## CeRh2P2 (P4/nmm)
r²SCAN results
largest atomic moment: 0.75 μB
magnetisation: 0.00 T
size of the spin polarisation at Fermi level: 0.0 %
lead of parallel spins over the best other order: -23 meV per magnetic atom

## aluminium phosphide (AlP) (Aem2)
r²SCAN results
density: 2.21 g/cm³
energy above competing phases: 101 meV/atom
cohesive energy: 4.13 eV/atom
measured: AlP (F-43m): cohesive energy = 193 kcal/mol (four-coordinate structure); AlP (cubic, F-43m): density = 2.4 g/cm³ (300 K)

## SrMgSnS4 (I-4)
PBE results
density: 3.22 g/cm³
cohesive energy: 3.81 eV/atom

## RbAuSe2 (C2/m)
HSE06 results
formation energy: -0.61 eV/atom

## Sr4MnO5 (Pmmm)
PBE results
volume: 16.0 Å³/atom

## barite-type europium(II) sulfate
r²SCAN+U, with Eu²⁺ and U = 5 eV results
position of the lowest empty 4f level by r2SCAN+U: 13.4 eV
position of the highest filled 4f level by r2SCAN+U: 2.4 eV

## β-lithium orthotantalate
HSE06 results
net magnetic moment: 0.00 μB/atom

## YPtAs (P6_3mc)
PBE results
density: 9.68 g/cm³
energy above competing phases: 14 meV/atom
cohesive energy: 5.45 eV/atom
states at Fermi level: 0.25 per eV per atom

## CsNb2Cl5 (I4mm)
r²SCAN+rVV10 results
largest atomic moment: 1.22 μB
magnetisation: 0.00 T
size of the spin polarisation at Fermi level: 0.0 %
lead of parallel spins over the best other order: -42 meV per magnetic atom

## α-MoSi2 (I4/mmm), (103) surface
r²SCAN results
work function: 4.59 eV
measured: MoSi2 (I4/mmm): work function = 4.73 eV

## TlSiBO4 (R-3)
PBE results
volume: 16.0 Å³/atom

## CsRb2YF6 (P-31c)
r²SCAN results
volume: 24.7 Å³/atom

## 1T-palladium ditelluride
vdW-DF-cx results
volume: 24.1 Å³/atom
measured: volume = 23.90 Å³/atom (113 K, diffraction)

## Lu2HfO5 (C2/c)
r²SCAN results
net magnetic moment: 0.00 μB/atom

## CoBeSi (Imm2)
r²SCAN results
largest atomic moment: 0.60 μB
magnetisation: 0.00 T
size of the spin polarisation at Fermi level: 0.0 %
lead of parallel spins over the best other order: -7 meV per magnetic atom

## LiSrAs (P-62m)
r²SCAN+rVV10 results
density: 3.95 g/cm³
energy above competing phases: 30 meV/atom
cohesive energy: 3.40 eV/atom